Computed values

Sc4Ir7Si6 in Im-3m, Ge substituting for Si, 1 in 12 by DFT-PBEsol => DOS within ~0.4 eV of EF 0.419 states/eV per atom
CoNiSi4 in #59, (100) face, thickness t = 5.7 Å by PET-OMat-S (machine-learned potential) => surface energy σ 1.5 J/m^2
SnSi4Ge4C in #8 by PET-OMAD-S (machine-learned potential) => V/N 19 Å^3/atom
antifluorite Li2S in #225, (110) face, thickness t = 6.1 Å by DFT-PBE => EA 2.2 eV
CeIr3 in #166 by DFT (r2SCAN) => mass per unit volume 16.68 g/cm³, average nearest-neighbor distance 2.749 angstrom, lattice parameter along the a axis 5.296 angstrom, lattice parameter c 26.45 angstrom, average nearest-neighbor distance around Ce (CN = 16) 3.245 angstrom; vs lab value: a = 5.294, c = 26.213 Å (rhombohedral PuNi3-type, hexagonal setting, powder X-ray diffraction)
Ti4NbN5 in I4/m, (100) surface, 13.5 Å film by PET-MAD-S 1.6 (machine-learned potential) => surface energy σ 1.8 J/m^2
L10 FePt in P4/mmm, (110) surface, 5.7 Å film by WC => electron work function 4.9 eV
FeB-type TiSi in Pnma, (100) surface, 13.1 Å film by DFT-PBE => DOS within ~0.2 eV of EF 0.552 states/eV per atom